r²SCAN predicts that Ga2B5N6P (R3m, no. 160) (+1% biaxial strain parallel to (0001)) has a strain-induced change in total energy of 2.510 meV per atom and a mean in-plane stress σ∥ (positive = tensile) of 5.376 GPa.
vdW-DF-cx predicts that LiIr2AgO6 (R3, no. 146) (+1% strain applied along the [11-20] axis) has a density of states N(E) averaged over approximately EF ± 0.2 eV of 0.635 states/eV per atom.
r²SCAN gives Ba2MgSeO6 (Fm-3m) (+1.2% biaxial strain in the (001) plane) a median optical excitation energy of 9.893 eV, a strain-induced change in total energy of 1.936 meV per atom and a mean in-plane stress σ∥ (positive = tensile) of 2.254 GPa.
HSE gives Mo2CrTaN4 (P-3m1) a computed energy band gap of 0.00 eV.
r²SCAN gives Zr2AlC MAX phase an a-axis lattice constant of 3.318 Å, a lattice parameter c of 14.60 Å, a mass density of 5.284 g/cm3 and an average nearest-neighbor distance ⟨dNN⟩ of 2.486 Å. In the lab, it shows a = 3.324, c = 14.571 Å (polycrystal, XRD) and a density of 5.3 g/cm³ (theoretical density from lattice parameters).
r²SCAN predicts that NbSn (I4/mmm, no. 139) (+0.8% strain applied along the [001] axis) has a computed energy band gap of 0.00 eV.
RS-DDH gives K2CdSiTe4 (I-42m, no. 121) (+3% biaxial strain parallel to (110)) a computed Eg^dir of 2.272 eV.
GGA-PBEsol predicts that ordered Lu2Sn0.5Si0.5S (I-4m2, no. 119) has a ΔHf of -1.29 eV per atom.